Q: What does GFN1-xTB (tight binding) give for B<sub>3</sub>NP<sub>2</sub> in Imm2 (+1.2% uniaxial deformation along [001])?
A: The atomic volume is 10 Å³ per atom.

Task: estimate the PBEsol result for SrAu2Sn2 in I4/mmm.
Answer: atomic volume 25 Å³ per atom

Experiment gives unstrained ZnO (P63mc) a volume of 11.80 Å³/atom (diffraction).
Task: estimate the r2SCAN result for zinc oxide in I4cm (-1.5% isotropic strain within the (110) plane).
Answer: atomic volume 13 Å³ per atom

Q: What does PBEsol give for cadmium pyroantimonate in C2/m?
A: The atomic volume is 16 Å³ per atom.

Task: estimate the MS0 result for Ba<sub>2</sub>MgMoO<sub>6</sub> in Fm-3m.
Answer: atomic volume 13 Å³ per atom

Task: estimate the PBEsol result for Cd<sub>3</sub>Mg<sub>2</sub>Te<sub>5</sub> in I-4m2.
Answer: atomic volume 34 Å³ per atom

Task: estimate the BEEF-vdW result for MnAl<sub>2</sub>Pd<sub>9</sub> in P-3m1.
Answer: atomic volume 15 Å³ per atom

In experiments on ZnTe (F-43m) at ambient pressure, the volume is 28.22 Å³/atom (diffraction).
Q: What does r2SCAN give for zinc telluride in P6<sub>3</sub>mc (at 2 gigapascals)?
A: The atomic volume is 28 Å³ per atom.

Task: estimate the PBEsol result for LaSb<sub>2</sub>O<sub>4</sub>I in P4/mmm.
Answer: atomic volume 18 Å³ per atom

Measurements on HfNBr (Pmmn) find a volume of 21.12 Å³/atom (diffraction).
Task: estimate the r²SCAN+D3(BJ) result for β-hafnium nitride bromide in R-3m.
Answer: atomic volume 18 Å³ per atom

Q: What does PBEsol give for SnGeO4 in I-4m2 (-1.6% biaxial strain in the (001) plane)?
A: The atomic volume is 12 Å³ per atom.

Task: estimate the LDA result for MgSiPAs in I2<sub>1</sub>2<sub>1</sub>2<sub>1</sub>.
Answer: atomic volume 22 Å³ per atom

Task: estimate the r2SCAN result for MgZn2SeTe2 in Imm2.
Answer: atomic volume 28 Å³ per atom

Q: What does r²SCAN+D3(BJ)-ATM give for MgZnGa<sub>4</sub>O<sub>8</sub> in R3m?
A: The atomic volume is 10 Å³ per atom.

Measurements on ScPd (Pm-3m) find a volume of 17.69 Å³/atom (diffraction).
Q: What does WC give for B2 ScPd?
A: The atomic volume is 17 Å³ per atom.

Q: What does OFR2 give for BeB<sub>2</sub>C<sub>2</sub> in Pnnm?
A: The atomic volume is 8 Å³ per atom.

Q: What does r²SCAN-L give for SrPbSe<sub>2</sub> in P4/mmm?
A: The atomic volume is 30 Å³ per atom.

Q: What does HISS give for In<sub>3</sub>Sn in Pm-3m?
A: The atomic volume is 27 Å³ per atom.

Task: estimate the SevenNet-l3i5 (machine-learned potential) result for BaLaZn<sub>2</sub>Ga<sub>2</sub> in P-3m1.
Answer: atomic volume 26 Å³ per atom

Q: What does r²SCAN+D4+SOC give for In<sub>4</sub>BSb<sub>5</sub> in Imm2 (+1% isotropic strain within the (001) plane)?
A: The atomic volume is 31 Å³ per atom.

Task: estimate the PET-OMAD-S (machine-learned potential) result for Al3NPAs in P3m1 (+1% uniaxial strain along [1-100]).
Answer: atomic volume 18 Å³ per atom

Q: What does LDA give for AgAlSnTe<sub>2</sub>S<sub>2</sub> in C2?
A: The atomic volume is 27 Å³ per atom.

Task: estimate the EAM (force field) result for Ni<sub>2</sub>Pt<sub>2</sub>Al in C2/m.
Answer: atomic volume 13 Å³ per atom

Task: estimate the OFR2 result for B<sub>3</sub>AlP<sub>3</sub>As in Amm2 (at 4.5 gigapascals).
Answer: atomic volume 14 Å³ per atom

Q: What does MACE-MPA-0 (machine-learned potential) give for Mg<sub>2</sub>ZnSSeTe in C2?
A: The atomic volume is 27 Å³ per atom.

Task: estimate the HSE06+D3 result for beryllium selenide in P4/nmm (+0.5% uniaxial deformation along [100]).
Answer: atomic volume 19 Å³ per atom

Task: estimate the PET-MAD-S 1.6+D3(BJ) (machine-learned potential) result for Ba<sub>2</sub>AuAs in R-3m.
Answer: atomic volume 37 Å³ per atom

Task: estimate the SevenNet-0+D3(BJ) (machine-learned potential) result for K<sub>2</sub>SrSnTe<sub>4</sub> in I-42m.
Answer: atomic volume 34 Å³ per atom

Task: estimate the HSEsol result for Ga<sub>3</sub>N<sub>2</sub>As in P3m1.
Answer: atomic volume 14 Å³ per atom

Task: estimate the r2SCAN result for TiVGeSi<sub>3</sub> in C2.
Answer: atomic volume 14 Å³ per atom

Measurements on unstrained ScVO4 (I41/amd) find a volume of 11.72 Å³/atom (diffraction).
Task: estimate the r2SCAN result for scheelite-type scandium vanadate in I4<sub>1</sub>/a (+1.5% isotropic strain within the (001) plane).
Answer: atomic volume 11 Å³ per atom

Task: estimate the MACE-MPA-0 (machine-learned potential) result for La<sub>4</sub>Lu<sub>2</sub>O<sub>9</sub> in P-3m1.
Answer: atomic volume 15 Å³ per atom